DFT results

* orthorhombic Ba<sub>3</sub>GaN<sub>3</sub>HF (Pnma, No. 62): r2SCAN volume 19 Å3/atom
* CuCrO2 (R-3m): r2SCAN B<sub>0</sub> 173 GPa; vs expt.: bulk modulus = 156.7 GPa (powder, high-pressure X-ray diffraction)